DFT results

We ran PET-OMat-S (machine-learned potential) on Hf3N8Si3 in R3, No. 146 and found that its bulk modulus B0 is 160 GPa.
As measured, ScTe (P63/mmc) has a volume of 24.71 Å³/atom (293 K, diffraction). When scandium telluride (ScTe) in P63/mmc, No. 194 is calculated with PET-OMat-S (machine-learned potential), the atomic volume is 26 Å³ per atom.
We ran PBE+D3(BJ) on GeN2Zn in R-3m, No. 166 and found that its conduction-band effective mass is 0.40 m_0.
When BrCdCsI2 in Pmmm, No. 47 (+2.4% uniaxial strain along [010], other dimensions held) is calculated with DFT (LDA) (remark: without LO-TO splitting), the maximum zone-center phonon frequency (no LO-TO splitting) is 138 1/cm.
When barium zirconium titanium oxide (Ba2ZrTiO6) in P4/mmm, No. 123 is calculated with DFT-PBE (remark: doubtful: it includes the strain energy of another functional's geometry), the formation energy from the elements is -3.2 eV per atom.
We ran DFT (LDA) on indium gallium phosphide (In3Ga2P5) in R3m, No. 160 (-3% biaxial strain in the (0001) plane) and found that its directionally averaged hole effective mass (harmonic mean) is 0.164 m_0, its strain energy is 21.39 meV/atom and its mean in-plane stress σ∥ (positive = tensile) is -5.218 GPa.
When aluminum gallium phosphide (AlGaP2) in P3m1, No. 156 is calculated with MS2, the directionally averaged hole effective mass (harmonic mean) is 0.349 m_0.
Measurements on MgGeN2 (wurtzite-derived orthorhombic, Pna21) find a = 5.494, b = 6.611, c = 5.166 Å (powder, on the paper's own axes). Measurements on unstrained MgGeN2 (Pna21) find a density of 4.41 g/cm³ (X-ray density, X-ray powder diffraction). When orthorhombic MgGeN2 in Pna21 (+2% uniaxial strain along [010]) is calculated with DFT-PBEsol, the lattice parameter a is 5.454 Å, the b-axis lattice constant is 6.752 Å, the c lattice constant is 5.147 Å, the density ρ is 4.378 g/cm3, the average nearest-neighbor distance is 1.918 Å and the shortest Ge–neighbor distance in the first coordination shell is 1.858 Å.
We ran DFT (LDA) on NaCl-type SeSr (+3% biaxial strain in the (001) plane) and found that its directionally averaged hole effective mass (harmonic mean) is 0.419 m_0, its strain energy is 18.49 meV/atom and its mean in-plane stress σ∥ (positive = tensile) is 3.221 GPa.
We ran DFT-PBEsol on MgTaNbO6 in P-421m and found that its atomic volume is 11 Å³ per atom.
When Li2NiW2O8 in P-1 (+2% biaxial strain in the (010) plane, other dimensions held) is calculated with mBJ, the total magnetic moment per atom is 0.2 Bohr magnetons per atom.
When Ho2VS5 in Pbam is calculated with DFT-PBE, the formation energy from the elements is -1.8 eV per atom.
As measured, BP (F-43m) has a smallest direct gap of 4.25 eV (film, photo- and electroreflectance). When wurtzite BP in P63mc, No. 186 is calculated with DFT (LDA), the computed minimum direct band gap is 2.780 eV.
When La3Si2N3O4 in Immm is calculated with vdW-DF-cx, the computed bandgap energy is 1.1 eV.
When P2W (beta, orthorhombic, Cmc21) is measured, a = 3.165, c = 4.973 Å (Cmc21 setting, on the paper's own axes). When unstrained P2W (MoP2 type, Cmc21) is measured, the density is 9.17 g/cm³. We ran DFT (LDA) on β-P2W (-1.2% uniaxial strain along [100]) and found that its lattice parameter a is 3.096 Å, its b-axis lattice constant is 11.10 Å, its c lattice constant is 4.952 Å, its density ρ is 9.593 g/cm3, its average nearest-neighbor distance is 2.255 Å and its shortest W–neighbor distance in the first coordination shell is 2.455 Å.
We ran rev-vdW-DF2 on CGe2SnV2 in P3m1, No. 156 and found that its atomic volume is 17 Å³ per atom.
We ran WC on molybdenum gallium arsenide (Mo6GaAs) in Pm-3, No. 200 (on the lattice of Mo6GaSb) and found that its electronic density of states near the Fermi level (within about 0.2 eV) is 0.511 states/eV per atom.
We ran DFT-PBE on strontium lead tin oxide (SrPbSn2O6) in Pmm2, No. 25 (remark: doubtful) and found that its directionally averaged hole effective mass (harmonic mean) is 1.705 m_0.
When Ge2N4Si in P21/m, No. 11 (at 8 GPa) is calculated with PET-OMat-S (machine-learned potential), the atomic volume is 12 Å³ per atom.
We ran PET-OMat-S (machine-learned potential) on CoGe2Ni3Si2 in P4mm, No. 99 and found that its formation energy from the elements is -0.3 eV per atom.
When titanium tantalum oxide (TiTaO4) in Cmmm, No. 65 (+1% biaxial strain in the (100) plane, other dimensions held) is calculated with DFT-PBEsol, the average nearest-neighbor distance is 2.008 Å, the shortest Ti–neighbor distance in the first coordination shell is 1.996 Å and the maximum first-shell bond length around titanium is 2.048 Å.
When GeO5W in I4mm, No. 107 is calculated with HSE06@PBE, the computed bandgap energy is 3.7 eV.
We ran EAM (force field) on Al2Cu intermetallic in P-3m1, No. 164 (-1% biaxial strain in the (0001) plane) and found that its lowest zone-center optical phonon frequency (negative if imaginary) is 135.4 1/cm.
When GeO8SiSn2 in P2/m, No. 10 is calculated with PBE+D3(BJ) (remark: doubtful: it includes the strain energy of another functional's geometry), the formation energy from the elements is -1.8 eV per atom.